First-principles data

Formula, Symmetry, System, Method, Remark, Result, measured
WTaS4, "P-6m2, #187", "Br_{S} (next to 3 Ta), 1-in-16 replacement", SCAN, -, average DOS within approximately ±0.4 eV of the Fermi level 0.227 states/eV per atom, -
ScGeBi3Te7, P3m1, "neutral Te vacancy (site 7 of 7), 36-atom cell", r²SCAN+rVV10, -, average displacement of first-nearest-neighbor atoms away from the defect site 0.281 Å; maximum displacement of a host atom from its unrelaxed position 0.287 Å, -
CdSnSb2, "I-42d, #122", "Au_{Cd}, 1-in-8 doping, with +0.75% equibiaxial strain parallel to (001)", r2SCAN, doubtful: it includes the strain energy of another functional's geometry, substitution energy E_sub 0.47 eV, -
Ru2PS2Br, P21, "Se substituting for Br, 1 in 4", LDA, -, substitution energy E_sub 0.00 eV, -
rhombohedral Bi, R-3m, "(11-20) surface, 6.9 Å film", LDA, -, electron affinity 4.57 eV, -
LaIrSi3, "I4mm, #107", "V_{La}[0], calculated in a cell of 25 atoms", r2SCAN, -, average DOS within approximately ±0.4 eV of the Fermi level 0.315 states/eV per atom, -
In3AsSb2, I-4m2, "(100) surface, 4.5 Å film", PBEsol, -, electron affinity 3.95 eV, -
MnP-type PdGe, -, "(010)-oriented surface, d_slab = 3.5 Å", PBEsol, -, average DOS within approximately ±0.4 eV of the Fermi level 0.572 states/eV per atom, -
Ba2ZrSnO6, "P4/mmm, #123", "N_{O} (next to 2 Sn), dopant: N, 8.33%", r2SCAN, -, cell length a 5.903 Å; unit cell dimension c 4.205 Å; average of the 2 shortest interatomic distances from the doping site 2.120 Å; relative change in mean atomic volume 1.048 %, -
ordered Mg0.5Zn0.5Se, "P3m1, #156", -, WC, -, calculated largest gap near E_F 1.626 eV; calculated HOMO-LUMO energy gap ΔE_HL 1.626 eV, -
MnNi3Ti2O8, "R-3m, #166", -, PBEsol, -, average DOS within approximately ±0.4 eV of the Fermi level 0.371 states/eV per atom; electron spin polarization in an energy window around E_F -17.21 %; highest spin moment of any atom 4.133 μ_B; mixing energy relative to Ni2TiO4 and Mn2TiO4 in the Fd-3m structure -3.553 meV atom⁻¹, -
ordered CdS0.6Se0.4, "Cm, #8", "S_{i}[0], calculated in a cell of 30 atoms", HSE06@PBE, -, calculated largest gap near E_F 1.324 eV; calculated HOMO-LUMO energy gap ΔE_HL 1.324 eV, -
TaW, -, "(010) film, about 12 Å thick ({110} on the underlying cubic axes), with Nb for the outermost Ta", LDA, -, WF 4.44 eV, -
BiSi2NbO8, "I-4m2, #119", "(100)-oriented surface, d_slab = 3.4 Å", PBE, -, electron affinity 5.27 eV, -
SnSiO4, P-421m, "(100) surface, 8.9 Å film", r²SCAN+rVV10, doubtful: it includes the strain energy of another functional's geometry, surface formation energy 1.40 J/m2, -
SrAl2Si2, "P-3m1, #164", "V_{Si}[0], relative to the pure elements, supercell of 30 atoms", PET-MAD-S 1.6 (machine-learned potential), -, formation energy 2.07 eV, -
ordered PbZr0.5Hf0.25Ti0.25O3, "Amm2, #38", -, PBEsol, -, electron band mass 0.31 m_e, -
ordered GaAs0.75P0.25, "P-43m, #215", -, GFN1-xTB (tight binding), -, Voigt–Reuss–Hill shear modulus 29.40 GPa; E_VRH 75.93 GPa; mixing energy relative to GaAs and GaP in the F-43m structure -14.63 meV atom⁻¹; polycrystalline Poisson's ratio ν (Hill average) 0.291; estimated Vickers hardness (empirical correlation) 4.439 GPa; polycrystalline longitudinal sound velocity 4.610 km s⁻¹, -
LuTlAsCl, R3m, "sheet, 4 layers", r2SCAN, doubtful: the gap is so narrow that the bands may be crossed or inverted, calculated smallest valence-to-conduction band gap at the same k-point 0.698 eV, -
zincblende GaN, "F-43m, #216", "(110)-oriented surface, d_slab = 9.6 Å", PBEsol+D3(BJ), -, calculated smallest valence-to-conduction band gap at the same k-point 1.563 eV, "bulk GaN (zincblende, F-43m): band gap 3.3 eV (0 K, direct)"
Mg5Cd, C2/m, -, PBE, -, ΔH_f -0.04 eV/atom, -
Si3GeSn2, "P3m1, #156", "(11-20)-oriented surface, 4.1 Å slab, dangling bonds saturated with H", r2SCAN, -, electron affinity 3.00 eV, -
Ge3Si5, Amm2, -, PBEsol, -, bulk modulus B_0 85 GPa, -
NaCl-type TlI, -, "(001)-oriented surface, d_slab = 3.6 Å", LDA, doubtful: it includes the strain energy of another functional's geometry, surface formation energy 0.19 J/m2, -
ordered PbS0.8Se0.2, "C2/m, #12", "(100)-oriented surface, d_slab = 18.5 Å", HSE06@PBE, -, electron affinity 3.77 eV, -
Bi3SbSe6, -, sheet, PBE, doubtful, electron affinity 4.97 eV, -
gamma-CuTi-type TiAg, -, "(100)-oriented surface, d_slab = 8.6 Å", LDA, doubtful, average DOS within approximately ±0.2 eV of the Fermi level 0.853 states/eV per atom, -
rock-salt YbSe, Fm-3m, -, r2SCAN, -, average volume per atom 24.7 A^3/atom, volume 26.09 Å³/atom (diffraction)
HfTiCSi, "Pmn21, #31", "O_{C}, dopant: O, 25%", PBEsol, -, cell length a 3.036 Å; lattice parameter b 6.943 Å; unit cell dimension c 5.341 Å; average of the 7 shortest interatomic distances from the doping site 2.361 Å; relative change in mean atomic volume 4.539 %, -
SnPbTe2, P4/nmm, "neutral Pb-on-Te antisite (next to 5 Pb and 1 Sn), 32-atom cell", PBE, -, calculated HOMO-LUMO energy gap ΔE_HL 0.000 eV, -
RuPt, "P-6m2, #187", "(11-20)-oriented surface, d_slab = 5.5 Å", PET-OMat-S (machine-learned potential), -, surface formation energy 2.29 J/m2, -
ordered CdTe0.25Se0.75, "P-43m, #215", -, PBE, -, calculated electronic band gap 0.51 eV, -